When WC-type tantalum carbide is calculated with DFT (PBE), the elastic Debye temperature is 461.9 K. As measured, TaC (Fm-3m) has a Debye temperature of 573 K (from elastic constants, per gram-atom of alloy). When YLiSi (space group P-62m, No. 189) (biaxial ε_∥ = -1.2%, (0001) plane) is calculated with DFT (PBEsol), the lattice constant a is 6.855 Å, the lattice constant c is 4.238 Å, the density is 3.579 g/cm³, the mean distance to the nearest neighbour is 2.756 Å, the shortest distance from Si to its first shell of neighbours is 2.647 Å and the longest distance from Si to its first shell of neighbours is 2.953 Å. Measurements on unstrained YLiSi (P-62m) find a = 7.023, c = 4.212 Å (X-ray diffraction). We ran r2SCAN meta-GGA on Pd3Sb (space group I-4, No. 82) and found that its density of states within about 0.4 eV of the Fermi level is 0.361 states/eV per atom. When Nd2Ti2O5Se (space group P4/mmm) is calculated with SevenNet-l3i5 (machine-learned potential), the volume is 14.5 Å³/atom. We ran MACE-MPA-0 (machine-learned potential) on CdZnSSe (space group Pmc21, No. 26) ([010] axis strained uniaxially by +1.2%) and found that its energy relative to the unstrained cell is 0.615 meV/atom and its uniaxial stress, positive in tension is 0.663 GPa. When SrAl2TiO6 (space group R32, No. 155) is calculated with rSCAN, the computed smallest direct gap is 2.186 eV. We ran DFT (PBE) on sodium orthostannate (space group P-1, No. 2) ([001] axis strained uniaxially by +1%) and found that its lattice constant a is 5.937 Å, its lattice constant b is 5.948 Å, its lattice constant c is 9.060 Å, its density is 3.241 g/cm³, its mean distance to the nearest neighbour is 2.155 Å and its shortest distance from O to its first shell of neighbours is 1.971 Å. When hafnium silicate (space group F-43m, No. 216) (biaxial ε_∥ = +2%, (001) plane) is calculated with DFT (PBE), the lowest optical phonon at the zone centre (negative if imaginary) is 74.60 cm⁻¹ and the mean electronic relative permittivity is 2.238. Measurements on unstrained HfSiO4 (phase not stated) find an electronic permittivity of 3.8. We ran DFT-LDA on In2Ga3P2As3 (space group Imm2, No. 44) (under 1 GPa) and found that its volume is 22.9 Å³/atom. We ran DFT (PBEsol) on beryllium (space group P63/mmc, No. 194) and found that its resistivity times mean free path, ρλ (along c) is 25.67 10⁻¹⁶ Ω m², its Poisson's ratio (Hill average) is 0.053, its longitudinal speed of sound in a polycrystal is 13.27 km/s, its transverse speed of sound in a polycrystal is 9.118 km/s and its elastic Debye temperature is 1487 K. In experiments on Be (P63/mmc), the Poisson's ratio is 0.033 (single crystal, Hill average of measured single-crystal constants), the longitudinal speed of sound is 12.89 km/s (isotropic), the transverse speed of sound is 8.74 km/s (298 K, isotropic medium value) and the Debye temperature is 1440 K (compiled low-temperature limit). When Mo3Al8 (space group C2/m, No. 12) is calculated with SevenNet-0 (machine-learned potential) (remark: doubtful: it relaxed to a cell whose proportions differ from the given one's by over 8%), the volume is 15.2 Å³/atom. We ran rev-vdW-DF2 on PdSbI (space group Pca21, No. 29) and found that its formation energy is -0.30 eV/atom. When tungsten dioxide (space group P42/mnm, No. 136) (at the lattice parameters of SnO2) is calculated with r2SCAN meta-GGA, the density of states within about 0.2 eV of the Fermi level is 0.816 states/eV per atom. When Ag2MnSnS4 (space group I-42m, No. 121) is calculated with DFT (PBEsol), the magnetic moment is 0.62 μB/atom. When MgCoPCl (space group I-4m2, No. 119) is calculated with MACE-MPA-0 (machine-learned potential) (remark: not the ground state), the volume is 18.7 Å³/atom. We ran DFT (PBEsol) on HfZr5N6 (space group P-6m2, No. 187) ([0001], [1-100] shear strain component = +1.5%) and found that its mean distance to the nearest neighbour is 2.256 Å, its shortest distance from Zr to its first shell of neighbours is 2.256 Å and its longest distance from Zr to its first shell of neighbours is 2.299 Å.